{"compound": "LaCuAg3Si2", "space_group": "Amm2", "system": "(001) biaxial strain, ε = -1.5%", "method": "DFT (PBEsol)", "volume per atom [Å3/atom]": 17}
{"compound": "C2H16B9N", "space_group": "P21", "method": "PET-OMat-S+D3(BJ) (machine-learned potential)", "volume per atom [Å3/atom]": 9, "measured": "volume 8.97 Å³/atom (293 K, diffraction)"}
{"compound": "CaRhO6Br", "space_group": "P312", "method": "HSE06 hybrid DFT", "volume per atom [Å3/atom]": 12}
{"compound": "Sc6IrCo5", "space_group": "Cmmm", "method": "DFT (PBEsol)", "volume per atom [Å3/atom]": 15}
{"compound": "ordered Sr0.8Ca0.2S", "space_group": "I4/mmm", "method": "MS2", "volume per atom [Å3/atom]": 27}
{"compound": "Cs2CaMn2Te4", "space_group": "C2/m", "system": "(010) biaxial strain, ε = +0.8%", "method": "r2SCAN meta-GGA", "volume per atom [Å3/atom]": 38}
{"compound": "Nb11Ta", "space_group": "Cmmm", "system": "at 6 GPa", "method": "DFT (PBEsol)", "volume per atom [Å3/atom]": 17}
{"compound": "Ta7In", "space_group": "Cmmm", "system": "at 3 GPa", "method": "r2SCAN meta-GGA", "volume per atom [Å3/atom]": 18}
{"compound": "HfHgS2", "space_group": "R-3m", "method": "vdW-DF-cx", "volume per atom [Å3/atom]": 23}
{"compound": "AuSeO3", "space_group": "P2_1/m", "method": "DFT (PBEsol)", "volume per atom [Å3/atom]": 13}
{"compound": "Zn2SnPbW2O12", "space_group": "P-3", "method": "PET-MAD-S 1.6 (machine-learned potential)", "volume per atom [Å3/atom]": 11}
{"compound": "Mg4Zn3O7", "space_group": "R-3m", "system": "under 4 GPa pressure", "method": "r2SCAN meta-GGA", "volume per atom [Å3/atom]": 9}